Crystal & Symmetry & System & Theory & Remark & Result & experimental value \\
\hline
A15 Nb$_{3}$Au & - & Pt$_{\mathrm{Nb}}$ center, substituted fraction x = 1/24 & HSE06 & - & N(E) within ~0.4 eV of E$_{F}$ 0.788 states/eV per atom & - \\
ordered Mg$_{0.25}$Cd$_{0.75}$S$_{0.75}$Se$_{0.25}$ & #156 & (11-20) facet, slab thickness = 10.4 Å & mTASK & - & conduction band minimum below the vacuum level 2.63 eV & - \\
BaGa & #139 & - & r2SCAN+D4+SOC & - & N(E) within ~0.2 eV of E$_{F}$ 0.814 states/eV per atom & - \\
Ti$_{2}$Pd$_{5}$Cu & #139 & - & SevenNet-l3i5 (machine-learned potential) & - & volume 14.9 Å^3/atom & - \\
HfSnPtS$_{6}$ & #8 & - & MACE-MPA-0+D3(BJ) (machine-learned potential) & - & formation energy from the elements -0.86 eV per atom & - \\
SrCu & #194 & Zn$_{\mathrm{Cu}}$ center (site 2 of 2), substituted fraction x = 1/16 & AM05 & doubtful & N(E) within ~0.4 eV of E$_{F}$ 0.628 states/eV per atom & - \\
Sn$_{4}$SbAs$_{2}$ & #121 & - & r2SCAN-L & doubtful: it includes the strain energy of another functional's geometry & formation energy from the elements 0.00 eV per atom & - \\
VSn$_{2}$S$_{6}$ & #148 & - & BEEF-vdW & - & volume 23.8 Å^3/atom & - \\
WTi2C2Si & P63/mmc & As substituting for Si, 1 in 8 & HSE06 & - & substitution energy E$_{sub}$ -0.27 eV & - \\
Sc$_{2}$Ni$_{2}$Si & #71 & (100) facet, slab thickness = 3.9 Å & r2SCAN+rVV10 & - & N(E) within ~0.2 eV of E$_{F}$ 0.854 states/eV per atom & - \\
cubic perovskite RbUO$_{3}$ & - & Na$_{\mathrm{Rb}}$ center, substituted fraction x = 1/8 & MACE-MPA-0 (machine-learned potential) & - & substitution energy E$_{sub}$ 0.40 eV & - \\
In5Al2P4Sb3 & Cm & neutral Sb vacancy (next to 4 In), 42-atom cell, from the pure elements & r2SCAN+SOC & - & E$_{form}$ 1.70 eV & - \\
CsClF$_{6}$ & #148 & (11-20) facet, slab thickness = 7.9 Å & r²SCAN & - & calculated band gap E$_{g}$ 3.56 eV & - \\
Fe$_{4}$Zn$_{3}$ & - & (001)-cut slab, approximately 10 Å thick, {100} in cubic notation, with silver replacing the outermost zinc & SCAN+rVV10 & - & net magnetic moment μ 1.52 Bohr magnetons per atom & - \\
Ta$_{2}$W$_{3}$S$_{10}$ & #8 & two-dimensional crystal, 1-layer & HSE06+D3(BJ) & doubtful: it includes the strain energy of another functional's geometry & formation energy from the elements -0.95 eV per atom & - \\
Au4Ag3 & Immm & - & r²SCAN & - & a 2.879 Å; unit-cell parameter b 4.156 Å; length of lattice vector c 20.36 Å; ρ$_{calc}$ 15.15 g/cm3; average nearest-neighbor distance ⟨d$_{NN}$⟩ 2.879 Å; closest atom–atom distance 2.879 Å & - \\
PdGaAl & I4mm & - & LDA & doubtful: it includes the strain energy of another functional's geometry & formation energy from the elements -0.55 eV per atom & - \\
Fe$_{8}$Ga & #71 & - & HISS & - & calculated band gap E$_{g}$ 0.00 eV & - \\
gallium(II) sulfide (GaS) & #166 & Co$_{\mathrm{Ga}}$ center, substituted fraction x = 1/14 & r2SCAN+rVV10 & - & substitution energy E$_{sub}$ 1.55 eV & - \\
CuInTeS & #1 & - & vdW-DF2 & - & formation energy from the elements -0.41 eV per atom & - \\
Cu$_{2}$HgSiSe$_{4}$ & #31 & Te$_{\mathrm{Hg}}$ center, substituted fraction x = 1/4 & HSE06 & - & calculated maximum bandgap in the neighbourhood of the Fermi energy 0.497 eV; calculated gap between the highest occupied and lowest unoccupied levels 0.497 eV; net μ$_{spin}$ per cell 2 μB; max. atomic spin moment m$_{s}$ 0.565 μB & - \\
chromium(II) bromide (CrBr$_{2}$) & #136 & (001) facet, slab thickness = 3.7 Å & HISS & - & max. atomic spin moment m$_{s}$ 3.727 μB & - \\
TiAu$_{2}$Sn & #123 & neutral Sn$_{\mathrm{Au}}$ center, 32-atom supercell & OFR2 & - & N(E) within ~0.4 eV of E$_{F}$ 0.630 states/eV per atom & - \\
Ag$_{3}$Cu$_{4}$ & #166 & - & EAM (force field) & - & min. optical phonon freq. at Γ (imag. as negative) 38.86 cm⁻¹ & - \\
hexagonal diamond silicon & - & - & MS-B86bl & - & calculated maximum bandgap in the neighbourhood of the Fermi energy 0.739 eV; calculated gap between the highest occupied and lowest unoccupied levels 0.739 eV & band gap = 1.2 eV (4-layer polytype, optical transmission) \\
Fe$_{2}$PtNi & #139 & (100) facet, slab thickness = 5.5 Å & r²SCAN & - & net magnetic moment μ 1.87 Bohr magnetons per atom & - \\
Zr$_{2}$Ti$_{3}$Ge$_{4}$ & #14 & (100) facet, slab thickness = 13.0 Å & r2SCAN+SOC & - & calculated band gap E$_{g}$ 0.00 eV & - \\
Sc$_{3}$Pd$_{7}$ & #12 & (100) facet, slab thickness = 7.0 Å & PBEsol & - & vacuum work function 3.75 eV & - \\
SrPd$_{2}$SnP & #42 & - & SOGGA & - & N(E) within ~0.4 eV of E$_{F}$ 0.468 states/eV per atom & - \\
VNiGe & #62 & - & r²SCAN & - & a 6.115 Å; unit-cell parameter b 3.541 Å; length of lattice vector c 7.095 Å; ρ$_{calc}$ 7.879 g/cm3; average nearest-neighbor distance ⟨d$_{NN}$⟩ 2.382 Å; closest atom–atom distance 2.296 Å & - \\
ordered Ba$_{2.5}$Sr$_{0.5}$Mg$_{2}$ & #123 & Y$_{\mathrm{Ba}}$ center (4-fold site), substituted fraction x = 1/20 & HSE03 & - & N(E) within ~0.4 eV of E$_{F}$ 0.946 states/eV per atom & - \\
chalcopyrite BeCN2 & I-42d & - & PBEsol & - & volume 6.1 Å^3/atom & - \\